{"compound": "MoO3", "space_group": "P4/nmm", "measured": "MoO3 (Pnma): optical gap 3.05 eV (direct edge, optical spectra)", "method": "LDA", "calculated band-gap energy [eV]": 0.0}
{"compound": "In2GaSe2S", "space_group": "Cm", "method": "PET-OMat-S+D3(BJ) (machine-learned potential)", "ΔE_f [eV per atom]": -0.5}
{"compound": "bcc Fe", "space_group": "Im-3m", "system": "(001) surface, 7.0 Å film", "method": "PBEsol", "density of electronic states g(E) within roughly 0.2 eV on either side of the Fermi level [states/eV per atom]": 1.238, "spin polarisation of the electronic states near the Fermi level [%]": -25.38, "largest single-site spin moment (m_max) [μB]": 2.855}
{"compound": "InGaPAs", "space_group": "C222", "system": "neutral phosphorus-on-arsenic antisite (P_As), -2.4% biaxial strain in the (110) plane of the ordered structure, 32-atom supercell, referenced to the pure elements", "method": "PBE", "E_f [eV]": -0.1}
{"compound": "ordered Sn₀.₇₅Ge₀.₂₅O₂", "space_group": "Pmmm", "system": "neutral vacancy on the tin sublattice (V_Sn) (site 3 of 3), 24-atom host supercell", "method": "PBEsol", "calculated largest E_g near the Fermi energy [eV]": 0.979, "calculated electronic gap between occupied and empty levels [eV]": 0.000}
{"compound": "hexagonal NbSi₂", "system": "(0001) facet, 8.8-Å-thick slab", "method": "revPBE", "density of electronic states g(E) within roughly 0.2 eV on either side of the Fermi level [states/eV per atom]": 0.764}
{"compound": "chalcopyrite ZnGeP₂", "system": "neutral vacancy on the phosphorus sublattice (V_P), 32-atom host supercell", "measured": "undoped ZnGeP2 (I-42d): band gap 2.0 eV (single crystal, absorption edge and electroreflectance)", "method": "HSE06", "remark": "doubtful: the moment doesn't fit the electron count, so bands are partly filled on this k-mesh", "calculated largest E_g near the Fermi energy [eV]": 0.905, "calculated electronic gap between occupied and empty levels [eV]": 0.000, "total spin moment m_s of the cell [μB]": 0.764, "largest single-site spin moment (m_max) [μB]": 0.116}
{"compound": "CoPt2Ni", "space_group": "Pmmm", "method": "PBEsol", "density of electronic states g(E) within roughly 0.2 eV on either side of the Fermi level [states/eV per atom]": 1.177, "avg. Fermi velocity v_F [10⁵ m/s]": 3.151, "spin polarisation of the electronic states near the Fermi level [%]": -47.57, "largest single-site spin moment (m_max) [μB]": 1.885}
{"compound": "CoPtAgAl", "space_group": "F-43m", "system": "(110) surface, 4.3 Å film", "method": "PBEsol", "specific surface energy [J/m2]": 1.5}
{"compound": "Co8Si2VGe", "space_group": "Pm", "method": "PBEsol", "atomic volume [Å^3/atom]": 11}
{"compound": "Pd6SiGe2", "space_group": "P3", "method": "MACE-MPA-0 (machine-learned potential)", "ΔE_f [eV per atom]": -0.6}
{"compound": "AlSi₂TaO₈", "space_group": "I-4m2", "system": "neutral vacancy on the silicon sublattice (V_Si) (site 2 of 2), 24-atom host supercell", "method": "LAK", "total spin moment m_s of the cell [μB]": 2, "largest single-site spin moment (m_max) [μB]": 0.923}